Simulation summary

* Cu6PdRhN2 [P4/mmm], 2 + 2 superlattice: DFT-PBEsol (remark: doubtful) N(E) within ~0.4 eV of EF 0.411 states/eV per atom
* AgAu [P4/mmm], 1 + 1 superlattice: DFT (LDA) N(E) within ~0.4 eV of EF 0.245 states/eV per atom, free-carrier plasma energy averaged over all directions 8.342 eV, ab-plane unscreened plasma frequency 8.343 eV, ħω_p,c 8.339 eV, ρ0λ averaged over transport directions 9.384 10⁻¹⁶ Ω m², in-plane ρλ product 9.151 10⁻¹⁶ Ω m² [observed: Au0.5Ag0.5 (alloy, Fm-3m): plasma energy 9.02 eV (film, Drude term of a Drude plus two-critical-point model)]